AM05 run on Be₃La₂P₄ [P6̄m2] (remark: doubtful) finished: elastic modulus C44 = 25.28 GPa, VRH Poisson's ratio = 0.304, speed of sound (longitudinal, polycrystalline) = 5.481 km/s, shear sound speed (polycrystalline) = 2.907 km/s, Debye temperature derived from elastic moduli = 346.6 K
EAM (force field) run on Co₅Fe₂ [I4/mmm] finished: elastic modulus C44 = 97.56 GPa, VRH Poisson's ratio = 0.357, speed of sound (longitudinal, polycrystalline) = 5.112 km/s, shear sound speed (polycrystalline) = 2.409 km/s, Debye temperature derived from elastic moduli = 359.8 K
GFN1-xTB (tight binding) run on GePbSi₁₄ [P4̄2m] finished: elastic modulus C44 = 48.06 GPa
PET-OMat-S (machine-learned potential) run on chalcopyrite InLiTe₂ [I4̄2d] finished: elastic modulus C44 = 12.61 GPa, VRH Poisson's ratio = 0.328, speed of sound (longitudinal, polycrystalline) = 2.740 km/s, shear sound speed (polycrystalline) = 1.388 km/s, Debye temperature derived from elastic moduli = 142.8 K
PET-MAD-S 1.6+D3(BJ) (machine-learned potential) run on Bi5SbTe6 [P3m1] finished: elastic modulus C44 = 22.26 GPa, VRH Poisson's ratio = 0.278
MACE-MPA-0 (machine-learned potential) run on Y2Ni3AsCl [R3m] finished: elastic modulus C44 = 11.20 GPa
MACE-MPA-0 (machine-learned potential) run on Y2ScAlO6 [P4/mmm] finished: elastic modulus C44 = 87.53 GPa, VRH Poisson's ratio = 0.247, speed of sound (longitudinal, polycrystalline) = 7.926 km/s, shear sound speed (polycrystalline) = 4.595 km/s, Debye temperature derived from elastic moduli = 671.3 K
vdW-DF-C09 run on CsCl-type AgCd, lattice fixed to that of MgAg finished: elastic modulus C44 = 73.98 GPa, VRH Poisson's ratio = 0.382
MACE-MPA-0+D3(BJ) (machine-learned potential) run on TiPBr [P3m1] finished: elastic modulus C44 = 12.36 GPa, VRH Poisson's ratio = 0.254
PET-OMat-S (machine-learned potential) run on CuOPtSe [R3m] finished: elastic modulus C44 = 54.22 GPa, VRH Poisson's ratio = 0.359, speed of sound (longitudinal, polycrystalline) = 4.088 km/s, shear sound speed (polycrystalline) = 1.915 km/s, Debye temperature derived from elastic moduli = 262.1 K
SevenNet-l3i5 (machine-learned potential) run on GaNO₄ [P3₂21] finished: elastic modulus C44 = 31.51 GPa
DFT (PBE) run on As₂Ga₂InP [P3m1] finished: elastic modulus C44 = 31.30 GPa, VRH Poisson's ratio = 0.252, empirical-model Hv = 5.290 GPa, speed of sound (longitudinal, polycrystalline) = 4.647 km/s, shear sound speed (polycrystalline) = 2.677 km/s, Debye temperature derived from elastic moduli = 304.2 K
SevenNet-0 (machine-learned potential) run on LiBiO3 [R-3] finished: elastic modulus C44 = 5.78 GPa, VRH Poisson's ratio = 0.385
MACE-MPA-0 (machine-learned potential) run on BiNa₂O₆V [R3] finished: elastic modulus C44 = 25.31 GPa, VRH Poisson's ratio = 0.344, speed of sound (longitudinal, polycrystalline) = 4.785 km/s, shear sound speed (polycrystalline) = 2.331 km/s, Debye temperature derived from elastic moduli = 336.3 K
PET-OMat-S (machine-learned potential) run on AlRuTaTi [P4mm] finished: elastic modulus C44 = 80.12 GPa, VRH Poisson's ratio = 0.317, speed of sound (longitudinal, polycrystalline) = 5.102 km/s, shear sound speed (polycrystalline) = 2.642 km/s, Debye temperature derived from elastic moduli = 349.4 K
PET-OMat-S (machine-learned potential) run on Ba2FeTaO6 [P4/mmm] (remark: not the ground state) finished: elastic modulus C44 = 96.50 GPa
DFT (PBE) run on L12 Fe₃Pd finished: elastic modulus C44 = 54.07 GPa, largest on-site spin moment = 2.714 μB, VRH Poisson's ratio = 0.439
DFT (PBE) run on B1 CNb finished: elastic modulus C44 = 175.5 GPa, VRH Poisson's ratio = 0.218, speed of sound (longitudinal, polycrystalline) = 8.668 km/s, shear sound speed (polycrystalline) = 5.205 km/s, Debye temperature derived from elastic moduli = 764.7 K [observed: C44 150 GPa (rock salt, single crystal), Poisson's ratio 0.21 (fcc), Debye temperature 790 K (calorimetric, T³ term of the low-temperature heat capacity)]
DFT (PBE) run on B2 CoFe [Pm-3m] finished: elastic modulus C44 = 130.0 GPa, largest on-site spin moment = 2.771 μB, VRH Poisson's ratio = 0.292, speed of sound (longitudinal, polycrystalline) = 6.149 km/s, shear sound speed (polycrystalline) = 3.331 km/s, Debye temperature derived from elastic moduli = 490.5 K [observed: ordered moment 3.05 μB (ordered CsCl type, for Fe, approximate)]
CHGNet 0.3.0 (machine-learned potential) run on BaCCoO₂ [P4/mmm] finished: elastic modulus C44 = 48.72 GPa, VRH Poisson's ratio = 0.301, speed of sound (longitudinal, polycrystalline) = 5.732 km/s, shear sound speed (polycrystalline) = 3.057 km/s, Debye temperature derived from elastic moduli = 430.9 K
PET-MAD-S 1.6 (machine-learned potential) run on C₃NNb₂Zr₂ [R3̄m] finished: elastic modulus C44 = 169.2 GPa
MACE-MPA-0 (machine-learned potential) run on AlBi₃In₂ [P3m1] finished: elastic modulus C44 = 10.19 GPa, VRH Poisson's ratio = 0.350, speed of sound (longitudinal, polycrystalline) = 2.715 km/s, shear sound speed (polycrystalline) = 1.305 km/s, Debye temperature derived from elastic moduli = 130.8 K
MACE-MPA-0 (machine-learned potential) run on ClCsI₂Sr [P4/mmm] finished: elastic modulus C44 = 3.35 GPa
MACE-MPA-0 (machine-learned potential) run on NiS₂Sn [P3̄m1] finished: elastic modulus C44 = 31.74 GPa, VRH Poisson's ratio = 0.417, speed of sound (longitudinal, polycrystalline) = 4.160 km/s, shear sound speed (polycrystalline) = 1.569 km/s, Debye temperature derived from elastic moduli = 200.5 K